* C10H8Cl2CuI2N2 [P-1, no. 2]: r2SCAN+D3(BJ)-ATM calculated band gap 1.22 eV
* CoPdNi [Imm2], +0.8% biaxial strain in the (001) plane: PBEsol+DMFT calculated band gap 0.00 eV
* Ge4 O1 S1 Te2 [Fmm2, no. 42]: DFT-HSE06 calculated band gap 0.63 eV
* Au3 Ba8 Cu3 Zn2 [Fmm2, no. 42], Fmm2 atomic arrangement with 25% mixed pairs: DFT-PBEsol calculated band gap 0.00 eV
* Ca1 N1 O2 Sb1 [I4/mcm, no. 140]: DFT-PBEsol calculated band gap 0.00 eV
* Ge1 Mn2 Se4 [I-42m, no. 121], ε = -2.4% along [001], all other strain components zero: PBEsol+DMFT calculated band gap 1.06 eV
* ordered In0.75Ga0.25Sb [I-42m, no. 121]: r2SCANh calculated band gap 0.40 eV
* CoAg [R-3m], spins ferromagnetic: DFT-HSE06 calculated band gap 0.00 eV
* Al2 Fe2 Y1 [I4/mmm, no. 139], spin-restricted: r2SCAN-L calculated band gap 0.00 eV
* Hg1 S4 Sn1 Tl2 [C2, no. 5]: DFT-HSE06 calculated band gap 2.32 eV
* Al2TaNbO8 [P2]: DFT-PBEsol calculated band gap 3.30 eV
* C16H28N2O2Hg [C2, no. 5]: r2SCAN+rVV10 calculated band gap 2.85 eV
* Ge1 Si1 Ti1 [Amm2, no. 38], +0.75% biaxial strain parallel to (010): DFT-r2SCAN calculated band gap 0.00 eV
* Ag1 Se1 Te1 Y1 [R-3m, no. 166], in the unit cell of LaAgSeTe: DFT-HSE06 calculated band gap 2.27 eV
* USn3 [Pm-3m]: DFT-HSE06 (remark: not the ground state) calculated band gap 0.00 eV; vs observed: band gap = 0 eV (a metal, no gap)
* Ge1 Na1 P1 [R3m, no. 160]: DFT-PBEsol calculated band gap 0.59 eV
* Mg5 O6 V1 [C2/m, no. 12]: PBEsol+DMFT calculated band gap 3.62 eV
* Ge2 Mo1 Ni2 Pd1 [P4mm, no. 99]: BLYP calculated band gap 0.00 eV
* MnCuCo4Sn2 [P4/mmm], +1.5% biaxial strain in the (001) plane, other dimensions held: DFT-HSE06 (remark: doubtful: it relaxed to a cell whose proportions differ from the given one's by over 8%) calculated band gap 0.00 eV
* Ca2Pd2Zn [Immm], +3.6% shear strain between [010] and [100]: DFT-HSE06 calculated band gap 0.00 eV
* Co2 Pu1 [Fd-3m, no. 227]: optB86b-vdW calculated band gap 0.00 eV
* Pb3 S2 Se2 Sn1 [Pmm2, no. 25]: HSEsol calculated band gap 0.29 eV
* Mo1 O8 V2 [Cmm2, no. 35], +1% biaxial strain parallel to (010): GW (G₀W₀@r2SCAN) calculated band gap 2.08 eV
* VRuMn2 [P4/mmm]: r2SCAN+SOC (remark: not the ground state; doubtful) calculated band gap 0.00 eV